Simulation summary

[PBE] trigonal AlGaInN3 in P3m1, neutral Al-site vacancy (site 2 of 2), 36-atom cell (remark: doubtful: the moment doesn't fit the electron count, so bands are partly filled on this k-mesh): computed maximum gap around the Fermi energy = 0.258 eV, computed energy gap between occupied and unoccupied states = 0.000 eV
[PBE+D3(BJ)] CdI2-type Se2Sn, 2D sheet, 3 layers: computed smallest valence-to-conduction band gap at the same k-point = 0.912 eV [experiment: bulk Se2Sn (P-3m1): smallest direct gap 1.62 eV (optical measurement)]
[PBE+D3(BJ)] hexagonal GaS, 2D sheet, 2 layers: IP = 5.95 eV [experiment: GaS (P63/mmc): ionisation energy 6.5 eV]
[r2SCAN+rVV10] trigonal Pb6SSe3Te2 in P3m1, Pb-site In (site 6 of 6), 1 in 18: ΔE_sub = 0.62 eV
[PBEsol] FeB-type SiTi: density of states within about 0.2 eV of the Fermi energy = 0.295 states/eV per atom
[HSEsol] Y3TlZnP4 in P-43m, Pb substituting for Tl, 1 in 4: computed maximum gap around the Fermi energy = 0.967 eV, computed energy gap between occupied and unoccupied states = 0.000 eV, maximum spin magnetic moment on a single atom = 0.052 μ_B
[r2SCAN] trigonal Ga2NP in P3m1, (11-20)-oriented surface, 3.5 Å film: computed E_gap = 2.60 eV
[PBE+D3(BJ)] monoclinic ordered WS1.5Se0.5 in Pm: formation energy per atom = -0.86 eV/atom
[LDA] trigonal ordered Cd0.5Zn0.5O in P3m1: C44 = 17.69 GPa, ν_VRH = 0.410, longitudinal acoustic velocity (polycrystalline average) = 4.987 km s⁻¹, polycrystalline transverse sound velocity = 1.949 km s⁻¹, Debye temperature (elastic) = 276.2 K
[vdW-DF-C09] monoclinic AgCo2Cu4 in C2/m, (100)-oriented surface, 10.5 Å film: density of states within about 0.2 eV of the Fermi energy = 0.783 states/eV per atom, spin polarisation near the Fermi level = -59.65 %, maximum spin magnetic moment on a single atom = 1.738 μ_B
[HSE06@PBE] trigonal CdHgS3Zn in P3m1, (11-20)-oriented surface, 6.1 Å film: computed smallest valence-to-conduction band gap at the same k-point = 2.460 eV
[r2SCAN] monoclinic ordered Sn0.5Si0.5O2 in C2: m_e* = 0.63 m_0
[SCAN] TaNbO5 in Pm, neutral Nb vacancy, 28-atom cell, from the pure elements (remark: doubtful: it includes the strain energy of another functional's geometry): energy of formation = 16.42 eV
[PBE] triclinic Al2As3In4Sb3 in P1: cell length a = 4.422 Å, lattice constant b = 7.637 Å, c-axis lattice parameter = 11.69 Å
[PBEsol] tetragonal C in I4_1/amd, O at a substitutional site, under -1% of biaxial strain in the (001) plane, 1 in 32: cell length a = 2.490 Å, c-axis lattice parameter = 3.606 Å, average distance from the dopant site to its 4 nearest neighbors = 1.713 Å, relative change in volume per atom = 1.129 %
[PBE] hexagonal ordered Hf0.5Zr0.5 in P-6m2, Zr-site Nb, under +2% of biaxial strain in the (0001) plane, 1 in 18: density of states within about 0.4 eV of the Fermi energy = 0.981 states/eV per atom
[PBEsol] InAl2As3 in P3m1, (11-20) surface, 4.1 Å film: electron affinity χ = 3.74 eV
[SevenNet-0 (machine-learned potential)] orthorhombic O6SnTi2 in C222: formation energy per atom = -2.49 eV/atom
[PBE] MgCoTi2O6 in R3: total magnetic moment per atom = 0.30 μ_B/atom
[PBEsol] rhombohedral ordered Cd0.5Hg0.5Se0.5Te0.5 in R3m, (11-20)-oriented surface, 6.7 Å film: computed smallest valence-to-conduction band gap at the same k-point = 0.909 eV
[PET-OMat-S (machine-learned potential)] tetragonal AlMnNiPd in P4mm: lowest zone-center optical phonon frequency (negative if imaginary) = 124.8 cm⁻¹
[rev-vdW-DF2] GeTiO3 in R-3, sheet, 2 layers: IP = 5.55 eV
[PET-OMAD-S (machine-learned potential)] orthorhombic CMo3NTi in Imm2: formation energy per atom = -0.52 eV/atom
[HSE06@PBE] LiGaS2 in P-3m1, (10-10) surface, 18.3 Å film: computed E_gap = 2.24 eV [experiment: bulk LiGaS2 (orthorhombic Pna21): band gap 4.15 eV (single crystal, optical absorption)]
[rigid-ion Morse (force field)] ZnAl2O4 spinel in Fd-3m: ω_max(Γ) of the simulation cell = 959.4 cm⁻¹
[HSE06@PBE] monoclinic ordered In0.5Al0.5N in Cm, (010)-oriented surface, 5.0 Å film: IP = 5.96 eV
[PBEsol] CuPt-ordered In0.5Ga0.5P in R3m, P-site C (next to 3 Ga and 1 In), under +1.5% of biaxial strain in the (0001) plane ({111} on the underlying cubic axes), 1 in 14 (remark: doubtful: it includes the strain energy of another functional's geometry): ΔE_sub = 3.71 eV
[PET-OMat-S (machine-learned potential)] Co2Ni2AsP3 in Pmm2: formation energy per atom = -0.40 eV/atom
[PBEsol] zinc blende ZnS in F-43m, neutral Zn vacancy, 32-atom cell, S-rich (remark: doubtful: it includes the strain energy of another functional's geometry): energy of formation = 2.23 eV
[r2SCAN] orthorhombic Al12MoNb2Ta in Pmmm, Al-site Ge (site 6 of 6), 4.17% Ge: density of states within about 0.4 eV of the Fermi energy = 0.299 states/eV per atom
[PBEsol] orthorhombic Hf4O12SnZr in I222: m_e* = 0.92 m_0
[r2SCAN+D3(BJ)] CrSiTe3 in R-3, sheet, 1 layer: mean nearest-neighbor separation = 2.521 Å, vertical height h between the lowest and highest atoms = 3.469 Å, cell length a = 6.786 Å